Simulation summary

As measured, Ga2O3 (C2/m) has a bulk modulus of 182.6 GPa (single crystal, resonant ultrasound spectroscopy). We ran DFT (r2SCAN) on Ga2O3 [Pbcn] and found that its compression modulus is 235 GPa. We ran r²SCAN+U on monoclinic BiMnO3 [P21/m, monoclinic] and found that its compression modulus is 84 GPa. When orthorhombic VRh2 [Immm, orthorhombic] (double counting: fixed, bands: pbesol, kelvin: 600) is calculated with PBEsol+DMFT at 600 K with a fixed double counting, paramagnetic, the energy gap from paramagnetic DMFT is 0.0 eV, the m*/m_band (DMFT) is 1.24, the γ per formula unit (DMFT) is 10.3 mJ/(mol K²), the maximum persistent local magnetic moment along one axis in the paramagnetic state (DMFT) is 0.26 μ_B and the maximum instantaneous local moment along a single axis (DMFT) is 1.87 μ_B. When the (001) surface of Ba2Si(BF4)2F6 [C2/m] is calculated with DFT (r2SCAN), the E_surf is 0.16 J/m2. We ran r²SCAN+rVV10 on orthorhombic InGaSnGe2Te [Pmma, orthorhombic] and found that its E_f is -0.10 eV/atom. We ran r²SCAN+rVV10 on triclinic Sc2SnSiSe6 [P-1, triclinic] and found that its E_f is -1.21 eV/atom. When orthorhombic Bi2Tc2O7 [Ima2, orthorhombic] is calculated with DFT (r2SCAN), the D_calc is 8.20 g/cc, the energy relative to competing phases is 17 meV per atom and the cohesive energy per atom is 4.86 eV/atom. We ran r²SCAN+U on monoclinic MoAsO4 [Cc, monoclinic] and found that its max. atomic moment is 1.64 μ_B, its net magnetization is 0.00 T and its E(lowest non-FM order) − E(FM) is -46 meV per magnetic atom. We ran PBEsol+DMFT at 600 K with a fixed double counting on NbCr4C3 [R-3m] (double counting: fixed, bands: pbesol, kelvin: 600) and found that its proportion of states on the magnetic ions at the poorer edge of the DMFT band gap, defined as 0 if the gap is absent or set by a broad band is 0.00 %. We ran HSE06 fit to orders on Ba4Mn2Ti2O11 [P42/mmc] (transition: Néel) and found that its Néel temperature in the mean-field approximation from a fit to HSE06 energies of magnetic configurations is 169 K, its HSE06 Weiss constant from a fit to ordered spin states is 82 K, its magnon bandwidth from HSE06 energy mapping is 38 meV and its spin-wave velocity vsw from exchange constants fitted to magnetic orders in HSE06 is 3.6 km/s. We ran r²SCAN+rVV10 on orthorhombic La2FeRhTe6 [Pmn21, orthorhombic] and found that its D_calc is 7.36 g/cc, its energy relative to competing phases is 89 meV per atom, its cohesive energy per atom is 4.46 eV/atom and its DOS at the Fermi level is 0.32 per eV per atom. We ran DFT (r2SCAN) on YCo2 [I41/amd] and found that its E_f is -0.05 eV/atom. We ran DFT (r2SCAN) on triclinic Cu3SiO3 [P1, triclinic] and found that its E_f is -1.43 eV/atom. We ran DFT (r2SCAN) on spherocobaltite (CoCO3) and found that its G-modulus is 61 GPa and its elastic modulus (E) is 158 GPa. When monoclinic Ba2GaO3 [Pc, monoclinic] is calculated with DFT (r2SCAN), the E_f is -2.52 eV/atom. When ScCrO3 [Pnma] is calculated with DFT (r2SCAN), the net magnetic moment μ is 0.00 μB per atom. We ran r²SCAN+rVV10 on hexagonal Si2Sb2Te [P-6m2, hexagonal] and found that its D_calc is 5.38 g/cc, its energy relative to competing phases is 270 meV per atom, its cohesive energy per atom is 3.32 eV/atom and its DOS at the Fermi level is 0.33 per eV per atom. When SnSi3 [P2/m] is calculated with DFT (r2SCAN), the volume is 23.6 Å3/atom. When tetragonal LuYCo2C2 (113) [P42/mcm, tetragonal] is calculated with DFT (r2SCAN), the E_surf is 2.02 J/m2. We ran DFT (r2SCAN) on trigonal Ta3CN [P3m1, trigonal] and found that its D_calc is 14.90 g/cc, its energy relative to competing phases is 170 meV per atom, its cohesive energy per atom is 8.05 eV/atom and its DOS at the Fermi level is 0.34 per eV per atom. When orthorhombic Cr3Mn3In2 [Amm2, orthorhombic] is calculated with DFT (r2SCAN), the volume is 16.8 Å3/atom. When Hf2PNS [P21/m] is calculated with r²SCAN+rVV10, the volume is 17.4 Å3/atom. In experiments on Y2Se3 (Fddd), the density is 5.13 g/cm³. When orthorhombic Y2Se3 [Immm, orthorhombic] (no spin) is calculated with r²SCAN+rVV10, the D_calc is 4.77 g/cc and the cohesive energy per atom is 5.54 eV/atom. We ran r²SCAN+rVV10 on Yb8CoBi3N3 [P4/mmm] and found that its calculated electronic band gap is 0.00 eV. When rhombohedral InGeSe [R-3m, rhombohedral] is calculated with r²SCAN+rVV10, the volume is 27.3 Å3/atom. We ran r²SCAN+U+rVV10 on triclinic Mn(O2)(SO4)·7H2O [P-1, triclinic] and found that its net magnetic moment μ is 0.00 μB per atom. We ran DFT (r2SCAN) on orthorhombic NdS2 [Pnma, orthorhombic] (remark: 4f moments left out) and found that its net magnetic moment μ is 0.00 μB per atom. We ran r²SCAN+rVV10 on rhombohedral ordered GeSe0.8S0.2 [R-3m, rhombohedral] and found that its volume is 21.4 Å3/atom. We ran DFT (r2SCAN) on monoclinic Sc3N [C2/m, monoclinic] (remark: the magnetic order is undecided) and found that its net magnetic moment μ is 0.18 μB per atom. We ran HSEsol on RbPaS3 [Pm-3m] and found that its E_f is -1.73 eV/atom. We ran DFT (r2SCAN) on cubic Lu2ZnO4 [Fd-3m, cubic] and found that its E_f is -3.08 eV/atom. When Au5SbS4 [P-1] is calculated with r²SCAN+rVV10, the E_f is -0.08 eV/atom.